First-principles data

LaOPt (Cmcm, #63)
functional: LDA
compression modulus: 96 GPa

AuBa₂Sn₁₆ (Fd3̄m, #227)
functional: r²SCAN
net magnetic moment μ: 0.00 μB/atom

(1 1 0)-oriented Ba₂LuS₆Ta surface (P2₁/c, #14)
functional: r²SCAN
remark: may be polar
E_surf: 0.58 J m-2

Lu4Ti3O12 (P1)
functional: r²SCAN
ΔHf: -3.64 eV/atom

molybdenum trioxide (MoO₃) (P1̄, #2)
functional: r²SCANh
calculated minimum vertical gap between the valence and conduction bands: 2.70 eV
ρ: 4.46 g/cc
observed: MoO3 (Pnma): density = 4.696 g/cm³ (299 K); MoO3 (orthorhombic alpha-MoO3, Pnma): smallest direct gap = 3.2 eV (nanostructure, diffuse reflectance spectroscopy)

(213̄1)-oriented Ag₄AuSr surface (P6̄m2, #187)
functional: r²SCAN
E_surf: 0.89 J m-2

ErLuTe₂ (R3̄m, #166)
functional: GGA-PBEsol
ρ: 9.28 g/cc
formation energy ΔEcp relative to the most competing phases: 41 meV/atom
DOS at EF: 0.56 per eV per atom

In₃S₄ (C2/m, #12)
functional: GGA-PBEsol
logarithmically averaged phonon energy ħω_log: 16.7 meV
defect-free London length λL: 69 nm
ξ_clean: 1089 nm
λ⟨ω²⟩: 183 meV²